Nb$_{3}$Mn$_{2}$Ag [P4/mmm] / PET-OMat-S (machine-learned potential) / shear modulus (Hill average) 55.19 GPa / Young's modulus (Hill average) 148.8 GPa / elastic constant C11 281.5 GPa / elastic constant C12 109.0 GPa / elastic constant C13 123.1 GPa / elastic constant C33 208.0 GPa
Ca3ScNSb2 [Immm] / MACE-MPA-0 (machine-learned potential) / shear modulus (Hill average) 34.96 GPa / Young's modulus (Hill average) 85.97 GPa / Poisson's ratio (Hill average) 0.230 / longitudinal speed of sound in a polycrystal 4.938 km/s / transverse speed of sound in a polycrystal 2.926 km/s / elastic Debye temperature 331.9 K
Ti$_{2}$MoN$_{3}$ [Immm] / PET-OMat-S (machine-learned potential) / shear modulus (Hill average) 110.4 GPa / Young's modulus (Hill average) 292.4 GPa / Poisson's ratio (Hill average) 0.324 / longitudinal speed of sound in a polycrystal 8.008 km/s / transverse speed of sound in a polycrystal 4.082 km/s / elastic Debye temperature 637.2 K
SrEu4Mg [P4/mmm] / r2SCAN meta-GGA / shear modulus (Hill average) 8.84 GPa / Young's modulus (Hill average) 22.30 GPa / elastic constant C11 27.84 GPa / elastic constant C12 3.95 GPa / elastic constant C13 13.69 GPa / elastic constant C33 22.52 GPa
PtZn$_{7}$Ag [Fmm2] / MACE-MPA-0 (machine-learned potential) / shear modulus (Hill average) 25.38 GPa / Young's modulus (Hill average) 69.55 GPa / Poisson's ratio (Hill average) 0.370 / longitudinal speed of sound in a polycrystal 3.615 km/s / transverse speed of sound in a polycrystal 1.642 km/s / elastic Debye temperature 224.0 K
SC16 GaAs [Pa-3] / PET-OMat-S (machine-learned potential) / shear modulus (Hill average) 36.20 GPa / Young's modulus (Hill average) 89.41 GPa / elastic constant C11 105.6 GPa / elastic constant C12 31.48 GPa / elastic constant C44 35.65 GPa / Poisson's ratio (Hill average) 0.235 [measured: GaAs (F-43m): shear modulus 46.6 GPa, Young's modulus 124 GPa, Poisson's ratio 0.24]
Ti$_{2}$Nb$_{3}$Ni$_{5}$ [P4/mmm] / PET-OMat-S (machine-learned potential) / shear modulus (Hill average) 40.05 GPa / Young's modulus (Hill average) 111.5 GPa / elastic constant C11 196.4 GPa / elastic constant C12 147.6 GPa / elastic constant C13 161.3 GPa / elastic constant C33 209.9 GPa
C6H8N2O2Se [P21/c] / rVV10 / shear modulus (Hill average) 5.91 GPa / Young's modulus (Hill average) 15.93 GPa / Poisson's ratio (Hill average) 0.347